Calculated properties

| Crystal | Symmetry | System | Functional | Remark | Result | observed |
|---|---|---|---|---|---|---|
| ordered Cd$_{0.4}$Zn$_{0.6}$O | R3m | - | PBEsol | without LO-TO splitting | ω$_{max}$(Γ) 557 cm-1 | - |
| NiPt$_2$Te$_6$ | R$\bar{3}$ | - | HSE06 | doubtful: it includes the strain energy of another functional's geometry | formation enthalpy -0.42 eV/atom | - |
| Rb$_2$CdF$_2$I$_2$ | I4/mmm | -1.5% (001) biaxial strain, out-of-plane dimension fixed | PBEsol | - | ε$_s$ 7.5 | - |
| MgWRh$_2$ | P4/mmm | (100)-plane biaxial strain: +3% | PET-OMAD-S (machine-learned potential) | without LO-TO splitting | ω$_{max}$(Γ) 254 cm-1 | - |
| Tl$_2$HgSiSe$_4$ | I$\bar{4}$2m | +2.4% shear deformation between [110] and [001] | DD-RSH-CAM | - | theoretical band gap 1.61 eV | - |
| SiO$_2$ | I4$_1$/amd | - | r2SCAN | - | V/N 8.5 A^3/atom | SiO2 (P3221): volume 12.56 Å³/atom (diffraction) |
| AgLuZn | P$\bar{6}$2m | - | SevenNet-l3i5 (machine-learned potential) | doubtful: it relaxed to a cell whose proportions differ from the given one's by over 8% | lowest ω$_{opt}$(Γ) (< 0 if imaginary) 57.04 cm-1 | - |
| NiPt3Si8 | Pm-3m | - | r2SCAN | - | average DOS within approximately ±0.4 eV of the Fermi level 0.278 states/eV per atom; largest normal-mode wavenumber at the simulation cell's Brillouin-zone center 416.2 cm-1 | - |
| H2HgNCl | Pmma | -0.5% uniaxial strain along [010] | MACE-MPA-0+D3(BJ) (machine-learned potential) | - | V/N 15.6 A^3/atom | - |
| CaMg$_2$Au$_2$ | I4/mmm | - | r2SCAN | - | room-temperature resistivity 9.0 μΩ·cm | - |
| Ca$_2$ZrSnN$_4$ | P2/m | pressurized to 4 GPa | HSE06 | - | length of lattice vector a 5.683 angstrom; b 3.262 angstrom; c lattice constant 5.877 angstrom; density 5.602 g/cc; mean distance to the closest neighbouring atom 2.275 angstrom | - |
| In3GaB2As6 | P3m1 | - | PBEsol | without LO-TO splitting | ω$_{max}$(Γ) 634 cm-1 | - |
| Ti3W2Ru | P4/mmm | - | SOGGA11 | - | formation enthalpy -0.16 eV/atom | - |
| D019 TiAl$_3$ | - | - | LDA | - | average DOS within approximately ±0.2 eV of the Fermi level 0.617 states/eV per atom | - |
| Mg$_2$Ta$_2$O$_7$ | C2/m | - | MS2 | - | V/N 13.5 A^3/atom | - |
| LaY$_5$Sc$_2$O$_{12}$ | P1 | - | MACE-MPA-0 (machine-learned potential) | - | compression modulus 136 GPa | - |
| Sb$_2$S$_2$Se | R$\bar{3}$m | -2.25% (0001) biaxial strain, out-of-plane dimension fixed | HSE06+D3 | - | lowest ω$_{opt}$(Γ) (< 0 if imaginary) 58.37 cm-1 | - |
| TiNiSb | P4/nmm | - | LAK | - | average DOS within approximately ±0.2 eV of the Fermi level 0.608 states/eV per atom | - |
| TiCoGe | P6$_3$/mmc | - | HSE06 | - | G$_H$ 81.38 GPa; modulus of elasticity (Hill average) 213.4 GPa; elastic modulus C$_{11}$ 325.8 GPa; elastic modulus C$_{12}$ 138.5 GPa; elastic modulus C$_{13}$ 127.0 GPa; elastic modulus C$_{33}$ 266.8 GPa | - |
| Cs$_2$CdCl$_2$Br$_2$ | I4/mmm | - | PBE0 | - | theoretical band gap 4.75 eV | - |
| TiSb$_2$O$_6$F$_2$ | P$\bar{3}$ | - | rVV10 | - | theoretical lowest direct band-gap energy E$_{dir}$ 2.443 eV | - |
| Cu$_2$CdSiS$_2$Te$_2$ | C2 | uniaxially strained by -2% along [001] | PBEsol | - | V/N 22.5 A^3/atom | - |
| Hg3STeSe | P2_1 | - | optPBE-vdW | - | largest normal-mode wavenumber at the simulation cell's Brillouin-zone center 233.2 cm-1; Hg$_3$SSe$_2$–Hg$_3$STe$_2$ mixing energy (Cmc21 endmembers as reference) 1.675 meV atom⁻¹ | - |
| Y$_2$SnSe | R$\bar{3}$m | - | LDA | - | theoretical band gap 0.00 eV | - |